First-principles data

KCr5S8 [C2/m] by DFT (r2SCAN) → computed smallest valence-to-conduction band separation at the same k-point 1.37 eV
potassium tetrafluorozincate (K₂ZnF₄) [I4/mmm, tetragonal] by DFT (r2SCAN) → computed smallest valence-to-conduction band separation at the same k-point 6.52 eV
indium(III) chloride (InCl₃) [C2/m, monoclinic] by r2SCAN+rVV10 → computed smallest valence-to-conduction band separation at the same k-point 4.16 eV
FeYF₆ [Fm3̄m, cubic] by r2SCAN+U → computed smallest valence-to-conduction band separation at the same k-point 4.35 eV
manganese(II) bromide (MnBr₂) [P3̄m1, trigonal] by r2SCAN+U+rVV10 → computed smallest valence-to-conduction band separation at the same k-point 3.67 eV [experiment: MnBr2 (P-3m1): band gap 4.4 eV (film, 1 layer, 1.7 K, scanning tunnelling spectroscopy)]
chromium arsenate (CrAsO₄) [Imma, orthorhombic] by r2SCAN+U → computed smallest valence-to-conduction band separation at the same k-point 2.94 eV
keatite (silica) [P4₃2₁2, tetragonal] by DFT (r2SCAN) → computed smallest valence-to-conduction band separation at the same k-point 6.40 eV [experiment: SiO2 (P42/mnm): optical gap 8.75 eV (single crystal, 290 K, optical absorption threshold)]
calcium aluminum pentahydride (CaAlH₅) [P2₁/c, monoclinic] by DFT (r2SCAN) → computed smallest valence-to-conduction band separation at the same k-point 3.36 eV
ordered Cd₀.₇₅Zn₀.₂₅O [Pmn2₁, orthorhombic] by DFT (r2SCAN) → computed smallest valence-to-conduction band separation at the same k-point 0.27 eV [experiment: Cd0.75Zn0.25O (alloy, Fm-3m): optical gap 2.8 eV]
Cr2UO6 [P-31m] by r2SCAN+U → computed smallest valence-to-conduction band separation at the same k-point 1.46 eV, computed electronic band gap Eg with SOC included 1.26 eV
La2TiVO6 [P21/c] by r2SCAN+U → computed smallest valence-to-conduction band separation at the same k-point 1.08 eV
ordered PbZr₀.₆Ti₀.₄O₃ [Cm, monoclinic] by DFT (r2SCAN) → computed smallest valence-to-conduction band separation at the same k-point 3.14 eV, computed electronic band gap Eg with SOC included 2.96 eV
Cs2CeI4Br2 [C2/m] by r2SCAN+rVV10 → computed smallest valence-to-conduction band separation at the same k-point 0.93 eV, computed electronic band gap Eg with SOC included 0.81 eV
silver tetraiodozincate (Ag₂ZnI₄) [Pmn2₁, orthorhombic] by r2SCAN+rVV10 → computed smallest valence-to-conduction band separation at the same k-point 2.52 eV, computed electronic band gap Eg with SOC included 2.28 eV
pyrite-type manganese disulfide by DFT (r2SCAN) → computed smallest valence-to-conduction band separation at the same k-point 1.29 eV
CdSiAsP [Cc, monoclinic] by DFT (r2SCAN) → computed smallest valence-to-conduction band separation at the same k-point 1.46 eV
Co₃Rb₂S₄ [Ibam, orthorhombic] by DFT (r2SCAN) → computed smallest valence-to-conduction band separation at the same k-point 1.00 eV
ordered Mg₀.₄Hg₀.₂Zn₀.₄Se [I4̄m2, tetragonal] by r2SCAN+rVV10 → computed smallest valence-to-conduction band separation at the same k-point 1.41 eV, computed electronic band gap Eg with SOC included 1.31 eV
Ho₃NdS₆ [P2₁/m, monoclinic] by DFT (r2SCAN) (remark: 4f levels left out) → computed smallest valence-to-conduction band separation at the same k-point 1.33 eV
Ga₂BaO₃S [Imm2, orthorhombic] by DFT (r2SCAN) → computed smallest valence-to-conduction band separation at the same k-point 3.61 eV
Na3VOS3 [Cmc21] by DFT (r2SCAN) → computed smallest valence-to-conduction band separation at the same k-point 2.23 eV
Np₂SrF₁₂ [I4/mcm, tetragonal] by DFT (r2SCAN) → computed smallest valence-to-conduction band separation at the same k-point 1.26 eV, computed electronic band gap Eg with SOC included 1.05 eV
TiAg₂BaS₄ [I222, orthorhombic] by DFT (r2SCAN) → computed smallest valence-to-conduction band separation at the same k-point 0.59 eV
teepleite (Na₂BO₄H₄Cl) by DFT (r2SCAN) → computed smallest valence-to-conduction band separation at the same k-point 5.53 eV
TaSnF₇ [P2₁/m, monoclinic] by r2SCAN+rVV10 → computed smallest valence-to-conduction band separation at the same k-point 4.55 eV, computed electronic band gap Eg with SOC included 4.36 eV
CrTiNbO6 [P42nm] by r2SCAN+U → computed smallest valence-to-conduction band separation at the same k-point 2.18 eV
tolbachite (CuCl2) [C2/m] by r2SCAN+rVV10 → computed smallest valence-to-conduction band separation at the same k-point 1.21 eV
LSO (LSO) by DFT (r2SCAN) → computed smallest valence-to-conduction band separation at the same k-point 5.02 eV [experiment: optical gap 6.6 eV (8 K)]
Ba2YBiO6 [Pn-3] by DFT (r2SCAN) → computed smallest valence-to-conduction band separation at the same k-point 2.76 eV, computed electronic band gap Eg with SOC included 2.80 eV
strontium thiogallate (SrGa₂S₄) [Cccm, orthorhombic] by DFT (r2SCAN) → computed smallest valence-to-conduction band separation at the same k-point 3.21 eV
YVO₈Se₂ [Aem2, orthorhombic] by DFT (r2SCAN) → computed smallest valence-to-conduction band separation at the same k-point 1.49 eV [experiment: band gap 2.7 eV (powder, UV-vis diffuse reflectance)]
magnesium molybdate (MgMoO₄) [Cmcm, orthorhombic] by DFT (r2SCAN) → computed smallest valence-to-conduction band separation at the same k-point 4.37 eV [experiment: MgMoO4 (C2/m): optical gap 4.97 eV (the energy at which the edge's Urbach tails converge, from 100 to 500 K, by optical absorption, on a single crystal)]